First-principles data

tantalum diselenide (TaSe2) in P63/mmc, (0001) biaxial strain, ε = +1.5% | optB88-vdW | DOS near E_F (about ±0.2 eV): 0.903 states/eV per atom | strain energy: 6.319 meV per atom | average in-plane stress (tensile positive): 2.769 GPa
CoNi3Si4 in R3, under uniaxial strain of +2% in the [0001] direction, other dimensions fixed | LDA | DOS near E_F (about ±0.2 eV): 0.289 states/eV per atom | strain energy: 4.509 meV per atom | axial stress under uniaxial loading (tensile positive): 6.459 GPa
RbLiCu2Br6 in I-4m2, pressure: 1.5 GPa | PBE+D3(BJ) | DOS near E_F (about ±0.2 eV): 0.208 states/eV per atom
Hg2PI in P3m1 | PBE+D3(BJ) | DOS near E_F (about ±0.2 eV): 0.065 states/eV per atom
Pb4C3Ge in P-43m | PW91 | DOS near E_F (about ±0.2 eV): 0.199 states/eV per atom
InMnO3 in P63/mmc | PBEsol | DOS near E_F (about ±0.2 eV): 0.182 states/eV per atom | spin polarization around the Fermi energy: 22.00 % | largest atomic spin magnetic moment: 3.509 Bohr magnetons [experimental value: InMnO3 (P63cm): ordered moment 3.25 μB (for Mn, at 1.5 K, by neutron diffraction, on a powder)]
Cr2SbTe2 in P63/mmc | r²SCAN | DOS near E_F (about ±0.2 eV): 0.291 states/eV per atom | spin polarization around the Fermi energy: 41.42 % | largest atomic spin magnetic moment: 3.152 Bohr magnetons
Mn4Pd2AlBi in Cm | r2SCAN+rVV10 (remark: not the ground state) | DOS near E_F (about ±0.2 eV): 0.619 states/eV per atom | spin polarization around the Fermi energy: -45.34 % | largest atomic spin magnetic moment: 3.843 Bohr magnetons